Simulation summary

[r2SCAN+D4] rock salt LiI: lattice constant a = 5.985 Å [observed: a = 6.012 Å (300 K)]
[rVV10] InSb2S4Cl (space group C2/m): energy of formation = -0.55 eV per atom
[r2SCAN+rVV10 with independent particles and HSE06's gap] chalcopyrite ZnSnAs2 (space group I-42d), on the r2SCAN+rVV10 structure (remark: at long wavelengths): refractive index = 3.52, birefringence = 0.0283
[BLYP] orthorhombic CeTe3 (space group Cmcm) (remark: it relaxed far from the starting structure): volume = 48.3 Å³ per atom [observed: CeTe3 (Ama2): volume = 31.13 Å³/atom (diffraction)]
[PBE+D3] CdI2-type SnSe2: volume = 25.6 Å³ per atom [observed: volume = 25.64 Å³/atom (diffraction)]
[PET-OMATPES (a learned potential that was trained on r2SCAN), at its own relaxed structure and not DFT's] tistarite (Ti2O3): energy of formation = -3.15 eV per atom [observed: formation enthalpy = -1521 kJ/mol, or -3.153 eV/atom (298 K, Kubaschewski thermochemical tables)]
[MS2] C15 YIr2 (space group Fd-3m): energy of formation = -0.76 eV per atom [observed: formation enthalpy = -178.2 kJ/mol (powder, direct synthesis calorimetry at 1473 K)]
[PBE] hausmannite (Mn3O4): energy of formation = -1.61 eV per atom [observed: formation enthalpy = -1387.8 kJ/mol (298 K)]
[rVV10] hcp Re (space group P63/mmc): bulk modulus = 351 GPa [observed: bulk modulus = 350 GPa (hcp, 298 K, isothermal, Birch-Murnaghan fit, X-ray diffraction compression)]
[BLYP] MnSiO3 clinopyroxene: elastic constant C33 = 129 GPa, elastic constant C44 = 33.4 GPa, elastic constant C66 = 17.9 GPa
[RPA] cubic CuY (space group Pm-3m), on the r2SCAN structure: energy of formation = -0.24 eV per atom [observed: formation enthalpy = -39 kJ/mol]
[r2SCAN0] rock salt YS: isotropic shear modulus = 44.3 GPa, isotropic Young's modulus = 116 GPa, isotropic Poisson's ratio = 0.315, elastic constant C11 = 245 GPa, elastic constant C12 = 35.1 GPa, elastic constant C13 = 35.1 GPa [observed: shear modulus = 48.88 GPa (single crystal, isotropic average of ultrasonic single-crystal elastic constants), Young's modulus = 125.5 GPa (single crystal, isotropic average of ultrasonic single-crystal elastic constants), Poisson's ratio = 0.284 (NaCl type, polycrystal), C11 = 250 GPa, C12 = 20 GPa]
[HSE06+D3] cubanite (CuFe2S3) (space group Pnma) (remark: D3 may have made this false): lattice constant a = 6.178 Å, lattice constant b = 11.031 Å, lattice constant c = 6.440 Å [observed: a = 6.234, b = 11.12, c = 6.468 Å (diffraction, on the paper's own axes)]
[LAK] fluorite CeO2: lattice constant a = 5.495 Å [observed: a = 5.411 Å (cerianite)]
[HSE06] calcite-type FeBO3 (remark: without LO-TO splitting): top optical phonon = 1248 cm⁻¹
[r2SCAN+D3] orthorhombic ZnSb (space group Pbca): volume = 23.9 Å³ per atom [observed: volume = 24.41 Å³/atom (diffraction)]
[LC-ωPBE] monoclinic In4P6S18 (space group P21/c), on the r2SCAN+rVV10 structure: calculated least direct gap = 7.64 eV
[r2SCAN] rock salt RbCl (space group Fm-3m): energy of formation = -2.22 eV per atom [observed: formation enthalpy = -435 kJ/mol (NaCl type)]
[AM05] chalcopyrite CuAlS2 (space group I-42d): elastic constant C33 = 122 GPa, elastic constant C44 = 50.7 GPa, elastic constant C66 = 49.9 GPa
[HSE06] griceite (LiF): lattice constant a = 4.011 Å [observed: a = 4.017 Å]
[vdW-DF2] orthorhombic Ga2Na2GeS6 (space group Fdd2): volume = 25.4 Å³ per atom [observed: volume = 23.31 Å³/atom (293 K, diffraction)]
[PBE] orthorhombic SnGa2GeS6 (space group Fdd2): volume = 25.4 Å³ per atom [observed: volume = 23.79 Å³/atom (298 K, diffraction)]
[r2SCAN with spin-orbit coupling] rock salt SrSe, on the r2SCAN+rVV10 structure: calculated band gap = 2.51 eV [observed: optical gap = 3.73 eV (NaCl type, 300 K, absorption edge)]
[B3LYP] Ba3ThSe7 (space group Imm2): energy of formation = -1.90 eV per atom